Crystal  Symmetry  Case  Functional  Result  measured
CuYBaS3  Cmcm  +1.12% [001]/[010] shear strain  r2SCAN+D3(BJ)  calculated Eg^dir 1.588 eV  -
IrAuO2  P63/mmc  -  GGA-PBEsol  calculated Eg^dir 1.131 eV  -
cubic ZrCaF6  Fm-3m  -  HSE06 hybrid DFT  calculated Eg^dir 9.271 eV  -
AgCsI2  P4/nmm  -  r2SCAN meta-GGA  calculated Eg^dir 2.414 eV  -
In6ZnGeN8  P-42m  -  HSE06 hybrid DFT  calculated Eg^dir 0.707 eV  -
CsNbS3  Amm2  -  HSE06 hybrid DFT  calculated Eg^dir 2.435 eV; hole effective mass mh* harmonically averaged over directions 0.782 mₑ  -
Na2InGaH4  Amm2  +2.4% uniaxial strain along [001], other dimensions held  DSH  calculated Eg^dir 1.877 eV  -
TiSiC2  P3m1  -3% strain applied along the [0001] axis  HSE06 hybrid DFT  calculated Eg^dir 1.766 eV; E_strained − E_unstrained 4.868 meV atom⁻¹; applied uniaxial stress (σ > 0 for tension) -3.983 GPa  -
TlLiCl2  Cmcm  (010) plane strained biaxially by -1.5%  HSE06 hybrid DFT  calculated Eg^dir 4.605 eV  -
chalcopyrite SnZnP2  -  (001) plane strained biaxially by +2%  B3LYP  calculated Eg^dir 1.770 eV  unstrained SnZnP2 (I-42d): band gap = 1.66 eV
MgZnO2  P4/nmm  at 2 GPa  HSE06 hybrid DFT  calculated Eg^dir 4.742 eV  MgZnO2 (alloy, P63mc): band gap = 4.5 eV (film)
MgYNO  P4/mmm  -  TM  calculated Eg^dir 1.141 eV  -